Task: estimate the r2SCAN+D3(BJ) result for the Cu2HfSSe2(001) surface [No. 12] (film thickness 6.6 Å) (remark: doubtful: it includes the strain energy of another functional's geometry).
Answer: surface energy 0.58 J/m²

Q: What does DFT-HSE06 give for the (11-20) surface of PdNi2Si4 [R-3m] (9.1 Å film)?
A: The DOS near EF (about ±0.2 eV) is 0.231 states/eV per atom.

Q: What does Hartree-Fock give for neutral Zn on the Ga site in Zn3GaAlN4 [No. 9] (supercell size: 36 atoms)?
A: The net spin magnetic moment per cell is 1 μB and the maximum local spin moment is 0.677 μB.

Q: What does DFT-HSE06 give for a slab model of the (010) surface of Sr3Al2Ge2 (ca. 7 Å thick, outermost aluminum exchanged for gallium) (remark: doubtful: this k-mesh is coarse for a metal)?
A: The vacuum work function is 3.29 eV.

Q: What does EAM (force field) give for the MoNiCu(11-20) surface [No. 187] (film thickness 8.2 Å)?
A: The surface energy is 1.63 J/m².

Task: estimate the DFT-r2SCAN result for the (100) surface of Ta6CrRu [I4/mmm] (4.5 Å film).
Answer: vacuum work function 4.57 eV

Task: estimate the LAK result for Cd on the Sn site in Cu5Sn [No. 216] (1/4 substitution).
Answer: DOS near EF (about ±0.4 eV) 0.360 states/eV per atom

Task: estimate the DFT-PBEsol result for the Y4CuIn(010) surface [No. 11] (film thickness 7.0 Å).
Answer: DOS near EF (about ±0.2 eV) 1.303 states/eV per atom

Task: estimate the DFT-r2SCAN result for HfTiZr2Co2Si4 [No. 21].
Answer: crystallographic density Dx 6.629 g/cm3, average distance from each atom to its closest neighbor 2.495 Å, lattice parameter a 5.412 Å, unit-cell parameter b 10.92 Å, lattice parameter c 5.418 Å and mean nearest-neighbour (NN) distance of hafnium for a coordination number of 8 2.620 Å

Q: What does DFT (LDA) give for a neutral H interstitial in Zr4C3Si [P63/mmc] (64-atom cell, from the pure elements) (remark: doubtful: it includes the strain energy of another functional's geometry)?
A: The defect formation enthalpy ΔHf is -0.21 eV.

Q: What does HSEsol+SOC give for a neutral Se vacancy in CdHg3SeTe3 [No. 38] (supercell size: 32 atoms)?
A: The calculated largest energy gap near the Fermi level is 0.390 eV and the calculated E_LUMO − E_HOMO is 0.390 eV.

Q: What does DFT-PBEsol give for NbCrW2Os12 [No. 156]?
A: The volume per atom is 14.2 Å3/atom.

Q: What does DFT-r2SCAN give for the Ti2CuAl4(11-20) surface [No. 160] (film thickness 5.6 Å)?
A: The vacuum work function is 3.88 eV.

Q: What does GLLB-SC give for W2S2SeTe [Cm] (remark: doubtful)?
A: The me* is 0.51 m_e.

Task: estimate the DFT-PBEsol result for Li2HPS4 [No. 1].
Answer: static k value 8.4

Experiment gives YRuO3 (Pnma) an ordered moment of 0.33 μB (for Ru, 1.7 K, neutron powder diffraction).
Q: What does vdW-DF-C09 give for YRuO3 [Pnma]?
A: The DOS near EF (about ±0.4 eV) is 0.674 states/eV per atom, the spin polarization near the Fermi level is -15.53 % and the maximum local spin moment is 0.400 μB.